Computed values

formula  space group  system  method  remark  result  experiment
fluorite-type nickel disilicide  -  -  TPSS  -  D(E) averaged from about 0.4 eV below to about 0.4 eV above E_F 0.273 states/eV per atom  -
B2 ZrOs  -  -  PET-MAD-S 1.6 (machine-learned potential)  -  longitudinal sound velocity v_l (polycrystalline) 4.530 km/s; S-wave velocity of the polycrystalline material 2.372 km/s; elastic Debye temperature θ_D 304.2 K  -
BaSb2O6  P-31m  -  PBE0@PBE  -  calculated smallest valence-to-conduction band gap at the same k-point 5.561 eV  -
hexagonal close-packed elemental potassium  -  -  DFT-PBE  -  calculated bandgap energy 0.00 eV  K (bcc, Im-3m): band gap 0 eV (a metal, no gap)
AlB2-type tantalum diboride  P6/mmm  -  DFT-PBEsol  without LO-TO splitting  highest phonon wavenumber at q = 0 (without LO–TO splitting) 823 1/cm  -
Li2O  Fm-3m  at 6 GPa  DFT (LDA)  -  volume 7.5 Å3/atom  Li2O (Fm-3m) at ambient pressure: volume 8.19 Å³/atom (diffraction)
trigonal AgCuAl  P3m1  -  DFT-PBE  -  volume 15.2 Å3/atom  -
rhombohedral MoGeC2  R3m  lattice fixed to that of MoSiC2  DFT-PBE  -  D(E) averaged from about 0.2 eV below to about 0.2 eV above E_F 0.342 states/eV per atom; mean Fermi speed 3.514 10⁵ m/s  -
ReB2  R-3m  -  DFT-PBEsol  -  (ρλ)_c 12.67 10⁻¹⁶ Ω m²  -
ZrN  P63/mmc  -  DFT-PBEsol  without LO-TO splitting  highest phonon wavenumber at q = 0 (without LO–TO splitting) 642 1/cm  -
tetragonal anhydrous beryllium sulfate  I-4  (001) plane strained biaxially by +1.2%  DFT-PBEsol  doubtful  hole conductivity effective mass (directional harmonic mean) 4.974 m₀  -
β-carborundum  -  (110) plane strained biaxially by +3%  GFN1-xTB (tight binding)  -  volume 11.8 Å3/atom  unstrained SiC (F-43m): volume 10.35 Å³/atom (diffraction)
orthorhombic B2NP  Pmc21  -  HSE03  -  calculated bandgap energy 1.47 eV  -
zinc-blende aluminum monophosphide  -  at 6 GPa  DFT-PBEsol  -  conduction-band effective mass 0.30 m₀  -
tetragonal Ag2InGaTe4  I-4  -  PET-OMAD-S (machine-learned potential)  -  E_f -0.21 eV atom⁻¹  -
antifluorite dilithium telluride  -  +1.2% uniaxial deformation along [111]  vdW-DF  -  hole conductivity effective mass (directional harmonic mean) 0.537 m₀; strain energy 0.777 meV atom⁻¹; uniaxial tensile stress (negative in compression) 0.527 GPa  -
fluorite-type PtAl2  Fm-3m  -  DFT-PBEsol  -  volume 17.1 Å3/atom  volume 17.20 Å³/atom (diffraction)
tetragonal LuCu2Si2  I4/mmm  lattice fixed to that of CaCu2Si2  rev-vdW-DF2  -  D(E) averaged from about 0.2 eV below to about 0.2 eV above E_F 0.245 states/eV per atom  -
Ti2VCN2  I4mm  -  SevenNet-l3i5 (machine-learned potential)  -  frequency of the lowest Γ-point optical mode (negative values denote imaginary frequencies) 152.8 1/cm  -
orthorhombic K2AuP  Cmcm  lattice fixed to that of K2AgP  PBEsol0  -  calculated bandgap energy 1.94 eV  -
tetragonal HfMoTi2N4  I-4m2  -  DFT (r2SCAN)  -  D(E) averaged from about 0.2 eV below to about 0.2 eV above E_F 0.566 states/eV per atom  -
hcp elemental magnesium  P63/mmc  -  DFT-PBEsol  -  second-order elastic constant C33 70.71 GPa; second-order elastic constant C44 19.26 GPa; longitudinal sound velocity v_l (polycrystalline) 6.022 km/s; S-wave velocity of the polycrystalline material 3.365 km/s; elastic Debye temperature θ_D 395.1 K  C33 61.7 GPa (hcp, single crystal, 298 K), C44 16.3 GPa (hexagonal, single crystal, 298 K, adiabatic), longitudinal speed of sound 5.8 km/s, transverse speed of sound 3 km/s, Debye temperature 330 K (hcp, 298 K, calorimetric)
B3N2As  I-4m2  -  DFT-PBE  -  calculated bandgap energy 0.77 eV  -
MgMoN2  P63/mmc  at 4 GPa  DFT-PBEsol  -  calculated bandgap energy 0.77 eV  -